First-principles data

Task: estimate the PBE result for C3Hf2Zr [Immm, orthorhombic].
Answer: atomic volume 12.8 Å³/atom

Task: estimate the PBE+D3(BJ) result for Sb2SeTe2 [C2/m, monoclinic].
Answer: formation energy from the elements -0.14 eV atom⁻¹

When unstrained O3SrTi (Pm-3m) is measured, the density is 5.11 g/cm³ (theoretical full density).
Task: estimate the PBEsol result for cubic O3SrTi ((001)-plane biaxial strain: +3%).
Answer: volumetric mass density 4.936 g/cm^3, average nearest-neighbour interatomic distance 2.124 angstrom, shortest bond length from Sr to its first coordination sphere 2.775 angstrom, d_max from Sr to its first coordination shell 2.837 angstrom and εzz (z normal to the (001) plane) -1.598 %

Q: What does LDA give for CCrHfN [P4/mmm, tetragonal]?
A: The density of states N(E) averaged over approximately EF ± 0.2 eV is 0.667 states/eV per atom, the average Fermi velocity is 3.091 10⁵ m/s, the spin polarization near the Fermi level is 44.54 % and the highest spin moment of any atom is 1.767 Bohr magnetons.

Q: What does PET-MAD-S 1.6 (machine-learned potential) give for Cd3Na [Pm-3m, cubic]?
A: The Voigt–Reuss–Hill shear modulus is 12.37 GPa, the VRH Young's modulus is 33.05 GPa, the elastic stiffness constant C11 is 46.91 GPa, the elastic stiffness constant C12 is 26.91 GPa, the elastic stiffness constant C44 is 14.26 GPa and the ν_VRH is 0.336.

Q: What does PBE0 give for hexagonal Gd2O3 [P-3m1, trigonal]?
A: The highest spin moment of any atom is 6.843 Bohr magnetons.

Task: estimate the PBEsol result for AlAsInP [P3m1, trigonal].
Answer: formation energy from the elements -0.31 eV atom⁻¹

Task: estimate the PBEsol+D3 result for a freestanding sheet of BrPZn2 (εxx = +1.5%, other strain components zero, x ∥ shortest lattice vector).
Answer: E_strained − E_unstrained 1.693 meV/atom and uniaxial stress (tension positive) 1.049 N/m

As measured, CSi (6H, P63mc) has a hole mass of 1 m_e (p-type, Hall measurements).
Q: What does GFN1-xTB (tight binding) give for 33R-CSi [R3m, rhombohedral] (ε_[11-20] = -1.5%, uniaxial)?
A: The reciprocal of the direction-averaged inverse hole effective mass is 1.092 m₀.

Experiment gives HfO2 (P21/c) a volume of 11.53 Å³/atom (diffraction).
Task: estimate the PBEsol result for baddeleyite-type HfO2.
Answer: atomic volume 11.3 Å³/atom

Experimentally, unstrained LaO3V (Pnma) has an ordered moment of 1.2 μB (for V).
Task: estimate the LDA result for GdFeO3-type LaO3V ((001)-plane biaxial strain: +1%).
Answer: density of states N(E) averaged over approximately EF ± 0.4 eV 0.545 states/eV per atom, spin polarization near the Fermi level 80.96 % and highest spin moment of any atom 1.414 Bohr magnetons

Task: estimate the AM05 result for NNb [P63mc, hexagonal].
Answer: density of states N(E) averaged over approximately EF ± 0.2 eV 0.294 states/eV per atom and average Fermi velocity 3.243 10⁵ m/s

Q: What does PBE give for NdLa [R-3m] (-1.5% biaxial strain in the (0001) plane)?
A: The atomic volume is 34.6 Å³/atom.

Measurements on AgIn2 (I4/mcm) at ambient pressure find a volume of 22.17 Å³/atom (diffraction).
Task: estimate the PET-MAD-S 1.6 (machine-learned potential) result for AgIn2 [R3m, rhombohedral] (at p = 1 GPa).
Answer: atomic volume 22.2 Å³/atom

Q: What does rigid-ion Morse (force field) give for Ba2O6SnZr [P4/mmm, tetragonal]?
A: The Voigt–Reuss–Hill shear modulus is 99.08 GPa, the VRH Young's modulus is 248.2 GPa, the elastic stiffness constant C11 is 324.8 GPa, the elastic stiffness constant C12 is 88.75 GPa, the elastic stiffness constant C13 is 90.32 GPa and the elastic stiffness constant C33 is 314.8 GPa.

Task: estimate the LAK result for Ge2MgO5 [P-1, triclinic] (remark: doubtful).
Answer: reciprocal of the direction-averaged inverse hole effective mass 2.959 m₀

Experimentally, unstrained GaSb (zincblende, F-43m) has a density of 5610 kg/m³ (298 K).
Q: What does PBEsol give for GaSb [I-4m2, tetragonal] (ε_[110] = -1.5%, uniaxial)?
A: The a-axis lattice constant is 5.424 angstrom, the cell length c is 3.080 angstrom, the volumetric mass density is 7.021 g/cm^3, the average nearest-neighbour interatomic distance is 2.819 angstrom, the shortest bond length from Sb to its first coordination sphere is 2.819 angstrom and the d_max from Sb to its first coordination shell is 3.080 angstrom.

Task: estimate the PBEsol result for GaS4V [Cmcm, orthorhombic] ((001)-plane biaxial strain: +0.8%).
Answer: d_max from V to its first coordination shell 2.231 angstrom and εzz (z normal to the (001) plane) -0.347 %

Task: estimate the PBEsol result for Ga2InMn3Ni6 [P-3m1, trigonal] ((0001)-plane biaxial strain: -2.4%).
Answer: density of states N(E) averaged over approximately EF ± 0.4 eV 0.669 states/eV per atom, spin polarization near the Fermi level -25.65 % and highest spin moment of any atom 3.364 Bohr magnetons

Q: What does PBEsol give for In2MnSr [P4/nmm, tetragonal]?
A: The computed band gap Eg is 0.00 eV.

Task: estimate the PBEsol+D3 result for BaSrO4 [I422].
Answer: electron effective mass m* 0.58 m₀

Task: estimate the PBE result for A15 Ta3Si [Pm-3n].
Answer: density of states N(E) averaged over approximately EF ± 0.2 eV 1.080 states/eV per atom

Task: estimate the vdW-DF-cx result for Cd3HgSe4 [Cmmm, orthorhombic].
Answer: computed band gap Eg 0.00 eV

Task: estimate the PBEsol result for AlInO3 [R32, rhombohedral] (ε_[0001] = +0.75%, uniaxial) (remark: without LO-TO splitting).
Answer: maximum zone-center phonon frequency (no LO-TO splitting) 666 cm-1

In experiments on PbS (Fm-3m), the bulk modulus is 59.3 GPa (galena, single crystal, 298 K, from single-crystal elastic constants).
Task: estimate the PBEsol result for galena (PbS) [Fm-3m, cubic].
Answer: compression modulus 60 GPa

Q: What does PBEsol give for B3Co4 [C2/c, monoclinic] (+3% strain along [010], no Poisson relaxation)?
A: The average nearest-neighbour interatomic distance is 1.958 angstrom, the shortest bond length from B to its first coordination sphere is 1.864 angstrom and the d_max from B to its first coordination shell is 2.385 angstrom.

Q: What does PBE+U give for NiCr2P2O10 [P21/c]?
A: The highest spin moment of any atom is 2.340 Bohr magnetons.

Q: What does r²SCAN+rVV10 give for Al4GaN6Sc [P3m1, trigonal]?
A: The formation energy from the elements is -1.55 eV atom⁻¹.

Task: estimate the HSE06 result for CSeSi2Te5 [P3m1, trigonal].
Answer: computed band gap Eg 0.00 eV

Task: estimate the PBE result for AlGaIn2N4 [Cm, monoclinic] (remark: doubtful).
Answer: static εr 12.3

Q: What does MACE-MPA-0 (machine-learned potential) give for Ge3Sn5 [Cm, monoclinic] (ordering with Cm symmetry, 62% of pairs unlike)?
A: The formation energy from the elements is 0.04 eV atom⁻¹.

Task: estimate the PBE result for TiMoN [I41md] (+0.8% biaxial strain in the (001) plane).
Answer: εzz (z normal to the (001) plane) -1.122 %